First-principles data

When monoclinic KSnFI2 [P2_1/m] is calculated with vdW-DF2, the volume is 35.9 Å³ per atom.
When tetragonal ordered GaAs0.2Sb0.8 [I-4m2] is calculated with r²SCAN (remark: without LO-TO splitting), the top optical phonon is 245 cm⁻¹.
When monoclinic Hf3SnS8 [P2] is calculated with HSE, the calculated smallest direct gap is 1.270 eV and the hole mass (harmonic mean over directions) is 0.398 m_e.
When w-BAs is calculated with AFQMC, the cohesive energy is 4.625 eV/atom.
When rhombohedral CaSn2Br6 [R-3m] is calculated with r²SCAN+rVV10, the density is 4.200 g/cm³, the mean distance to the nearest neighbour is 2.962 Å, the lattice constant a is 4.274 Å, the lattice constant c is 56.77 Å and the mean distance from the Sn site to its 6 nearest neighbours is 2.990 Å.
We ran HSE06+D3(BJ) on trigonal SnPtS2Te2 [P3m1] and found that its bulk modulus is 46 GPa.
Measurements on In0.25Ga0.75N (alloy, P63mc) find a band gap of 2.55 eV (film, 105 nm, 295 K, optical transmission). When luzonite-type In0.25Ga0.75N (+1% axial strain in the [110] direction) is calculated with DFT-LDA, the calculated band gap is 1.04 eV.
When trigonal Fe2Co3Sn [P-3m1] is calculated with optB88-vdW, the density of states within about 0.2 eV of the Fermi level is 1.251 states/eV per atom, the spin polarisation near the Fermi level is -70.74 % and the largest spin moment on one atom is 2.802 μB.
We ran HSE on rhombohedral CdSiF6 [R-3] (-1% biaxial strain parallel to (10-10)) and found that its calculated band gap is 7.48 eV.
We ran r²SCAN on rhombohedral Hf2ZnN [R-3m] (+2.4% (0001) biaxial strain, out-of-plane dimension fixed) and found that its density of states within about 0.2 eV of the Fermi level is 0.342 states/eV per atom, its energy relative to the unstrained cell is 19.62 meV/atom and its mean in-plane stress, positive in tension is 8.131 GPa.
Measurements on Fe (Im-3m) find a volume of 11.84 Å³/atom (diffraction). When ω-Fe [P6/mmm] is calculated with EAM (force field), the volume is 11.8 Å³ per atom.
We ran PET-MAD-S 1.6 (machine-learned potential) on tetragonal GaAl2As2P [I-4m2] and found that its bulk modulus is 69 GPa.